DFT results

Ca1 Se1 in P6_3/mmc | r²SCAN+SOC | volume: 26.5 Å3/atom
Ba2 O4 Pd1 in Cmmm | r2SCAN meta-GGA | formation energy from the elements: -1.86 eV per atom
Ca2 Hf1 P3 Sb1 Zr1 in Pm, at 2 gigapascals | DFT (PBEsol) | volume: 21.4 Å3/atom
ordered VI1.25Br0.75 in Cm | r²SCAN+D3(BJ) (remark: not the ground state) | maximum zone-centre vibrational frequency of the computational cell: 233.8 1/cm | maximum atom-resolved spin moment: 2.738 μ_B | energy of mixing ΔE_mix (reference states: VI2 and VBr2, both in space group P-3m1): 12.98 meV/atom
TaNb2Mo3Al2 in C2 | r2SCAN meta-GGA | volume: 16.2 Å3/atom
F2 Sr2 Te2 Zn1 in P-4m2 | DFT (PBEsol) | volume: 23.3 Å3/atom
Al1 Cs2 Sc1 Te4 in C2 | GAM (remark: doubtful: it includes the strain energy of another functional's geometry) | energy of mixing ΔE_mix (reference states: CsAlTe2 and CsScTe2, both in space group C2/c): -17.79 meV/atom
In3 Zr5 in Cmmm | DFT (PBEsol) | lowest zone-center optical phonon frequency (negative if imaginary): 27.95 1/cm
Ag1 I4 Li2 Na1 in I-42m | WC | volume: 35.1 Å3/atom
CoSb2-type IrN2, uniaxially strained by +2.4% along [010], zero transverse strain | HSE06 hybrid DFT | average nearest-neighbor distance: 1.626 Å | minimum first-shell coordination distance d_min of Ir: 2.035 Å | longest Ir–neighbour distance in the first coordination sphere: 2.155 Å
I1 Lu1 Mo1 O4 in C2/m | PET-MAD-S 1.6 (machine-learned potential) | volume: 18.8 Å3/atom
Be1 S2 Zn1 in I-42d | HSE12s | computed minimum direct band gap: 4.192 eV
Ta4P4Te3Se in C2 | HSE06 hybrid DFT | computed bandgap: 0.00 eV
Ag1 Al5 Ta2 in P4/mmm | HSE06 hybrid DFT | formation energy from the elements: -0.12 eV per atom
Pt2 S1 Se2 Te1 in P3m1 | rVV10 | volume: 23.1 Å3/atom
WNi2Pt2 in C2/m | DFT (PBEsol) | density of states within about 0.4 eV of the Fermi energy: 0.873 states/eV per atom | G_VRH: 114.3 GPa | Young's modulus (Voigt–Reuss–Hill average): 302.5 GPa | maximum zone-centre vibrational frequency of the computational cell: 224.5 1/cm | energy of mixing ΔE_mix (reference states: WNi4 and WPt4, both in space group I4/m): -37.14 meV/atom | Poisson's ratio (Voigt–Reuss–Hill average): 0.324
Al3 Co2 in P-3m1 | r2SCAN meta-GGA | volume: 13.4 Å3/atom
Al2 Ga1 In1 N3 P1 in Pm | OFR2 | formation energy from the elements: -0.56 eV per atom
Mg1 Sn1 Te2 in P3m1 | HSE06 hybrid DFT | computed minimum direct band gap: 0.429 eV
O2 Sr1 in Pna2_1 | PET-MAD-S 1.6 (machine-learned potential) | direction-averaged lattice contribution to the thermal conductivity at room temperature: 4.790 W/m·K | average lattice thermal conductivity of the isotopically pure crystal at room temperature: 4.799 W/m·K
ordered Mg0.5Zn0.5O in Pmmn, biaxial ε∥ = +1.5%, (100) plane | B1WC | computed bandgap: 3.80 eV; vs lab value: Mg0.5Zn0.5O (alloy, P63mc): band gap = 4.5 eV (film)
IrIn2 in P4/mmm | DFT (PBEsol) | ρ(300 K): 10.1 uOhm cm
B2 N1 P1 in P-4m2, +2.4% biaxial strain parallel to (110), zero out-of-plane strain | r2SCAN meta-GGA | average nearest-neighbor distance: 1.780 Å | minimum first-shell coordination distance d_min of B: 1.703 Å | longest B–neighbour distance in the first coordination sphere: 1.914 Å
La1 Li2 Sc1 Te4 in P2/m, in the Li2LaYTe4 lattice | DFT (PBEsol) (remark: doubtful) | static dielectric constant: 31.3